Calculations on O6Pb2SnZr (space group Amm2, No. 38) ((100) in-plane biaxial strain of -3%, no out-of-plane cell relaxation) with LDA (remark: doubtful) yield a hole mass (harmonic mean over directions) of 0.606 m_e.
With MACE-MPA-0 (machine-learned potential), we obtain for CdO7Sb2Zn (space group Imma, No. 74) a volume of 12.5 Å³/atom.
With MACE-MPA-0 (machine-learned potential), we obtain for HfTi3Nb2N6 (space group P3m1) a shear modulus (Hill average) of 130.7 GPa, a Young's modulus (Hill average) of 338.7 GPa, an elastic constant C11 of 446.3 GPa, an elastic constant C12 of 171.1 GPa, an elastic constant C13 of 215.3 GPa and an elastic constant C33 of 394.7 GPa.
Calculations on γ′-Fe3NPd ((001) plane strained biaxially by -2.4%) with PBE yield a volume of 11.2 Å³/atom.
Calculations on HfN6Nb3Ti2 (space group C2/m, No. 12) ([001] axis strained uniaxially by -1%) with PBEsol yield a volume of 10.2 Å³/atom.
With PBEsol, we obtain for TaNbO5 (space group Cmcm) a volume of 18.7 Å³/atom.
Calculations on BiO6Pb2Ta (space group Pmm2, No. 25) with rVV10 yield a lowest optical phonon at the zone centre (negative if imaginary) of -127.1 cm⁻¹.
Calculations on SnBr4 (space group P21/c) (at 4 GPa) with rev-vdW-DF2 yield an electron effective mass of 0.39 m_e.
Calculations on CdN2Si (space group R3m, No. 160) with PBE yield a volume of 12.5 Å³/atom.
With PBE0@PBE, we obtain for Al2AsSb (space group R3m, No. 160) ((10-10) plane strained biaxially by +0.8%) a calculated band gap of 1.61 eV.
With PBEsol, we obtain for Sr3Ti2RuO9 (space group P4/mmm) a magnetic moment of 0.04 μB/atom.
Calculations on an isolated sheet of MoSe4W (+2.4% in-plane uniaxial strain perpendicular to the shortest lattice vector) with PBEsol yield an electron affinity of 3.82 eV.
As measured, Ni3Sb (Pmmn) has a volume of 13.02 Å³/atom (diffraction). With PBE, we obtain for Ni3Sb (space group Pm-3m, No. 221) a volume of 13.0 Å³/atom.
With PBEsol, we obtain for F3Lu (space group P-3c1, No. 165) ([0001] axis strained uniaxially by +3.6%) a uniaxial stress, positive in tension of 6.601 GPa.
With PW91, we obtain for C2HfW (space group Fd-3m, No. 227) (remark: doubtful: it includes the strain energy of another functional's geometry) an energy relative to the R-3m order of 9.942 meV/atom.
Calculations on Sb4S2TeSeI4 (space group Pm) with HSE06@PBE yield a calculated smallest direct gap of 1.648 eV.
Calculations on Pb4Sn2P2O13 (space group Imm2) with PBEsol yield a formation energy of -1.55 eV/atom.
Calculations on Mg6S7Zn (space group R-3m, No. 166) ([0001] axis strained uniaxially by +2%) with PBEsol yield an electron effective mass of 0.40 m_e.
With Stillinger-Weber (force field), we obtain for Cd2Hg3Se3Te2 (space group R3m, No. 160) a shear modulus (Hill average) of 19.47 GPa, a Young's modulus (Hill average) of 51.37 GPa, an elastic constant C11 of 75.12 GPa, an elastic constant C12 of 34.36 GPa, an elastic constant C13 of 32.16 GPa and an elastic constant C33 of 79.34 GPa.
Calculations on Mo2O11Ta2 (space group R-3m, No. 166) (pressurized to 2 GPa) with optB86b-vdW yield a calculated band gap of 2.66 eV.
Experiment gives TaNi3 (Pmmn) a volume of 12.34 Å³/atom (diffraction). With revPBE, we obtain for TaNi3 (space group Fm-3m) a volume of 12.8 Å³/atom.
Calculations on an isolated sheet of In6SSe5 (isotropic in-plane strain of +2.4%) with PBEsol yield an electron affinity of 4.69 eV.
Calculations on KNaO6Ta2 (space group P4/mmm, No. 123) with SevenNet-l3i5 (machine-learned potential) yield an elastic constant C44 of 73.41 GPa.
Calculations on O6Sr2TiZr (space group Amm2, No. 38) with MACE-MPA-0+D3(BJ) (machine-learned potential) yield a bulk modulus of 134 GPa.